First-principles data

SbGaS2Te (Imm2), at 2 GPa | r2SCAN | a-axis lattice constant: 7.057 Å | length of lattice vector b: 8.884 Å | c-axis length: 9.049 Å | calculated density: 4.486 g/cm^3 | mean distance to the closest neighbouring atom: 2.434 Å | shortest bond length from Sb to its first coordination sphere: 2.518 Å
RuNiAl2 (P4/mmm), biaxial ε∥ = -1.6%, (001) plane | LAK | theoretical bandgap: 0.00 eV
HfTiCN (P4/mmm), cell parameters taken from HfZrCN | PBEsol | product of resistivity and electron mean free path in the ab plane: 11.58 10⁻¹⁶ Ω m² | ρλ figure of merit for c-axis transport: 10.09 10⁻¹⁶ Ω m²
Zr7P4O8 (P-1) | r2SCAN | distance from P to its farthest first-shell neighbor: 2.726 Å
wurtzite ZnS (P63mc), +2% biaxial strain in the (0001) plane | Stillinger-Weber (force field) (remark: without LO-TO splitting) | highest-frequency Γ mode without LO–TO splitting: 466 1/cm; vs experiment: unstrained ZnS (F-43m): highest zone-centre phonon 277 cm⁻¹ (Raman scattering at room temperature)
Cd4SeTe3 (P3m1) | r2SCAN+rVV10 | theoretical bandgap: 0.77 eV
Pb2HfRuO6 (Fm-3m) | MACE-MPA-0 (machine-learned potential) | formation enthalpy: -1.91 eV/atom
39R-silicon carbide, ε_biax = +4.5% in the (0001) plane, all other strains zero | PBEsol | theoretical bandgap: 1.51 eV; vs experiment: unstrained SiC (4H, P63mc): band gap 3.25 eV (298 K)
RuCuAl4 (P4/mmm), biaxial ε∥ = +2%, (001) plane | r2SCAN | a-axis lattice constant: 4.359 Å | c-axis length: 5.359 Å | calculated density: 4.445 g/cm^3 | mean distance to the closest neighbouring atom: 2.549 Å | shortest bond length from Al to its first coordination sphere: 2.545 Å | distance from Al to its farthest first-shell neighbor: 3.082 Å
Y3Pd4 (R-3), pressure: 1 GPa | PBE | average volume per atom: 20.7 Å³/atom
MgPb (P4/mmm) | SevenNet-0 (machine-learned potential) (remark: doubtful: it relaxed to a cell whose proportions differ from the given one's by over 8%; without LO-TO splitting) | highest-frequency Γ mode without LO–TO splitting: 133 1/cm
Ba2WTeO8 (I-4) | PBE (remark: doubtful: it includes the strain energy of another functional's geometry) | formation enthalpy: -2.20 eV/atom
Ga4AlPAs4 (Cm) | PBEsol | a-axis lattice constant: 13.17 Å | length of lattice vector b: 3.973 Å | c-axis length: 9.730 Å | calculated density: 4.770 g/cm^3 | mean distance to the closest neighbouring atom: 2.414 Å | β (conventional cell): 119.5 degrees
alpha-beryllium sulfate, -3% [110] uniaxial strain | PBEsol | c-axis length: 6.992 Å | calculated density: 2.515 g/cm^3 | mean distance to the closest neighbouring atom: 1.500 Å | shortest bond length from O to its first coordination sphere: 1.476 Å | distance from O to its farthest first-shell neighbor: 1.621 Å | mean lateral strain ε_lat: 0.257 %; vs experiment: unstrained BeSO4 (I-4): a = 4.49, c = 6.9 Å (diffraction); unstrained BeSO4 (tetragonal, I-4): density 2.443 g/cm³
ZrTiN2 (P2/m), +2.4% axial strain along [001] at fixed cross-section | PBEsol | mean distance to the closest neighbouring atom: 2.180 Å | shortest bond length from Ti to its first coordination sphere: 2.126 Å | distance from Ti to its farthest first-shell neighbor: 2.195 Å
BaFeO3 (P63/mmc) | PET-OMat-S (machine-learned potential) | average volume per atom: 14.0 Å³/atom; vs experiment: BaFeO3 (R3m): volume 13.08 Å³/atom (293 K, diffraction)
KCdSb (P4/nmm), biaxial ε∥ = +3%, (001) plane | PET-OMat-S (machine-learned potential) | strain energy Es: 7.190 meV per atom | mean biaxial stress (tension positive): 1.068 GPa
Al3NP2 (P3m1), cell parameters taken from Ga3NP2 | PBEsol | elastic constant C44: 42.87 GPa | Hill-averaged Poisson ratio: 0.297 | longitudinal acoustic velocity (polycrystalline average): 7.872 km/s | transverse wave speed cT in a polycrystalline solid: 4.232 km/s | θD from elastic constants: 546.1 K
manganese(II) chloride (C2/m), ε_biax = +2.4% in the (001) plane, all other strains zero | rev-vdW-DF2 | maximum local spin moment: 4.420 Bohr magnetons | strain energy Es: 5.397 meV per atom | mean biaxial stress (tension positive): 1.831 GPa
InBi (Pm-3m) | PBEsol | average volume per atom: 28.0 Å³/atom; vs experiment: InBi (P4/nmm): volume 29.88 Å³/atom (diffraction)
In2Ga3N5 (C2), -3% axial strain along [010] at fixed cross-section | PBEsol (remark: doubtful) | σ (uniaxial, tension positive): -7.092 GPa
Ti2N2O (Cmc21) | SCAN | theoretical minimum direct band gap: 2.412 eV
BiSi2TaO8 (I-4m2) | HSE06@PBE | theoretical minimum direct band gap: 3.117 eV
SiSSe (P3m1), cell parameters taken from GeSSe | optB88-vdW | directionally averaged hole effective mass (harmonic mean): 0.477 mₑ | GH: 20.61 GPa | VRH Young's modulus: 49.33 GPa | elastic constant C11: 101.0 GPa | elastic constant C12: 28.99 GPa
SiGe (P63/mmc) | GFN1-xTB (tight binding) | average volume per atom: 23.2 Å³/atom
CaMg2Bi2 (P-3m1), +1.5% [0001] uniaxial strain | PET-MAD-S 1.6 (machine-learned potential) (remark: without LO-TO splitting) | highest-frequency Γ mode without LO–TO splitting: 227 1/cm
AgCuBr2 (R3m), +2.25% uniaxial strain along [0001], other dimensions held | revPBE (remark: doubtful) | directionally averaged hole effective mass (harmonic mean): 0.969 mₑ
silver | PBE | elastic constant C44: 41.52 GPa | Hill-averaged Poisson ratio: 0.362 | longitudinal acoustic velocity (polycrystalline average): 3.560 km/s | transverse wave speed cT in a polycrystalline solid: 1.655 km/s | θD from elastic constants: 212.3 K; vs experiment: C44 45.4 GPa (fcc, single crystal, 298 K, adiabatic), Poisson's ratio 0.367 (293 K, isotropic aggregate), longitudinal speed of sound 3.6 km/s (isotropic), transverse speed of sound 1600 m/s, Debye temperature 225 K (fcc, bulk value)
BaSnSTe (Pmm2) | PBEsol | formation enthalpy: -0.98 eV/atom
rhombohedral GeSe (R3m) | PBE (remark: doubtful) | directionally averaged hole effective mass (harmonic mean): 0.217 mₑ
Pb5SnS3Se3 (Cm) | PBE (remark: doubtful) | effective mass of electrons: 0.15 mₑ
GeSi2 (Imma), at 4.5 GPa | PBE0@PBE | theoretical bandgap: 1.56 eV